Computed values

With DFT (r2SCAN), we obtain for BaBi3Fe3TiO12 (P1) a volume per atom of 13.6 Å^3/atom.

Experimentally, NaCaAlF6 (P321) has a volume of 12.95 Å³/atom (diffraction). With DFT (r2SCAN), we obtain for NaCaAlF6 (P-31c) a volume per atom of 12.6 Å^3/atom.

With hybrid DFT (HSE06), we obtain for Bi6O8Te (R-3) a volume per atom of 22.0 Å^3/atom.

Calculations on Mn6Ga2N (P4/mmm) with DFT (r2SCAN) yield a volume per atom of 13.6 Å^3/atom.

With DFT (r2SCAN), we obtain for LiBiSi2O6 (C2/c) a volume per atom of 12.9 Å^3/atom.

Calculations on Ta4Fe4Si7 (I4/mmm) with r2SCAN+rVV10 yield a volume per atom of 13.0 Å^3/atom.

With hybrid DFT (HSE06), we obtain for Gd7CoSc8O16 (R-3m) a volume per atom of 17.0 Å^3/atom.

With DFT (r2SCAN), we obtain for Hf2Ti2N3 (C2/m) a volume per atom of 12.0 Å^3/atom.

Calculations on Y2Mo3Si4 (Pnma) with DFT (r2SCAN) yield a volume per atom of 16.8 Å^3/atom.

Calculations on AgHg2BSe4 (I-42m) with r2SCAN+rVV10 yield a volume per atom of 23.8 Å^3/atom.

With r2SCAN+rVV10, we obtain for Zr2CoSi2 (C2/m) a volume per atom of 15.9 Å^3/atom.

Measurements on CaTe2O5 (P21/c) find a volume of 16.87 Å³/atom (293 K, diffraction). Calculations on CaTe2O5 (P21/c) with r2SCAN+rVV10 yield a volume per atom of 16.5 Å^3/atom.

Calculations on 6H-SrIrO3 (C2/c) with DFT-PBEsol yield a volume per atom of 12.4 Å^3/atom.

Calculations on Hf3GeO8 (I-42m) with r2SCAN+rVV10 yield a volume per atom of 10.7 Å^3/atom.

With DFT-PBEsol, we obtain for Fe8Al2Si (C2/m) a volume per atom of 10.9 Å^3/atom.

Experimentally, IrTe2 (C2) has a volume of 23.77 Å³/atom (100 K, diffraction). Calculations on IrTe2 (P-3m1) with rev-vdW-DF2 yield a volume per atom of 24.6 Å^3/atom.